First-principles data

Task: estimate the r2SCAN+rVV10 result for In2Te3 (Cm, No. 8).
Answer: first-order pressure coefficient of the electronic gap -144 meV/GPa, theoretical band gap volume deformation potential 2.19 eV and bulk modulus (K) 15.2 GPa

Q: What does r2SCAN give for Rh3SnB (R-3m, No. 166)?
A: The average Bader charge of Rh is -0.31 e, the average Bader charge of Sn is 0.75 e and the average Bader charge of B is 0.19 e.

Q: What does r2SCAN+rVV10 give for Y8InSe4 (I4/m, No. 87)?
A: The atomic volume is 27.2 Å³ per atom.

Task: estimate the r2SCAN+rVV10 result for Rb2SnI2Br4 (I4/m, No. 87).
Answer: first-order pressure coefficient of the electronic gap -103 meV/GPa, theoretical band gap volume deformation potential 1.48 eV, theoretical direct band gap deformation potential ∂Eg,dir/∂ln V 1.48 eV and bulk modulus (K) 14.5 GPa

Q: What does r2SCAN give for CaHf2N3 (P63/mmc, No. 194)?
A: The reflectivity (450 nm) is 14 %, the reflectivity (550 nm) is 19 %, the reflectivity (633 nm) is 37 % and the reflectivity (650 nm) is 40 %.

Q: What does r2SCAN give for RhPdGe (Pnma, No. 62)?
A: The mean Bader basin volume V_Bader of Rh is 15.6 Å³, the mean Bader basin volume V_Bader of Pd is 15.9 Å³ and the mean Bader basin volume V_Bader of Ge is 12.3 Å³.

Q: What does r2SCAN give for CuZnPdO4 (Imma)?
A: The C44 is 62.1 GPa, the C55 is 54.7 GPa and the C66 is 31.1 GPa.

Q: What does r2SCAN give for W3B2 (P4/mbm, No. 127)?
A: The reflectivity (450 nm) is 54 %, the reflectivity (550 nm) is 63 %, the reflectivity (633 nm) is 70 % and the reflectivity (650 nm) is 71 %.

Task: estimate the r2SCAN result for Ag3GeS4 (I-42m, No. 121) (remark: metallic, and in good metals electrons carry most of the heat).
Answer: electronic thermal conductivity from the Wiedemann–Franz law at 300 K 4.1 W/m·K, Pugh's ratio B/G 4.62, longitudinal sound velocity vL 4.07 km/s, transverse sound velocity 1.67 km/s, Debye sound velocity vD 1.89 km/s, Debye temperature θD 199 K and theoretical minimum κL 0.52 W/m·K

Task: estimate the r2SCAN+U result for V4O7F5 (P1, No. 1).
Answer: electron effective mass mn* (density of states) 8.0 mₑ, Nc at 300 K 5.7e+20 cm^-3, energy separation to the next conduction band of the same spin 0.01 eV, hole effective mass 9.1 mₑ, mh* (DOS) 15 mₑ and Nv at 300 K 1.5e+21 cm^-3

Q: What does HSE06 give for C11H22INO2 (P21, No. 4)?
A: The theoretical minimum direct band gap is 5.68 eV, the theoretical electronic band gap Eg with SOC included is 5.46 eV and the theoretical minimum direct band gap with spin-orbit coupling is 5.46 eV.

Q: What does r2SCAN give for Y2AgZn3Al4 (P-4m2, No. 115)?
A: The ΔHf is -0.41 eV per atom.

Q: What does r2SCAN give for SrAm2(PO4)2 (R-3m, No. 166)?
A: The n(O 2p) per atom summed over filled states is 5.0 and the VBM-referenced center of mass of the occupied O 2p partial DOS is -6.74 eV.

Task: estimate the r2SCAN result for Cr3Rh4Ge (I4/mmm, No. 139).
Answer: electric field gradient Vzz at Rh -3.20 ×10²¹ V/m², ηQ(Rh) 0.88, electric field gradient Vzz at Ge 0.35 ×10²¹ V/m², ηQ(Ge) 0.00, unsigned quadrupole coupling constant (QCC) of Ge 1.66 MHz and Ge NQR frequency ν_NQR (highest line) 0.277 MHz

Q: What does r2SCAN give for Cu3(PO4)2 (P-3m1)?
A: The atomic volume is 13.5 Å³ per atom.
When Cu3(PO4)2 (P-1) is measured, the volume is 10.82 Å³/atom (diffraction).

Task: estimate the r2SCAN result for Li3SmBi2S6 (C2/m, No. 12).
Answer: electron effective mass mn* (density of states) 1.1 mₑ, Nc at 300 K 3e+19 cm^-3, energy separation between the two lowest conduction bands 0.55 eV, hole effective mass 0.51 mₑ, mh* (DOS) 0.70 mₑ and Nv at 300 K 1.5e+19 cm^-3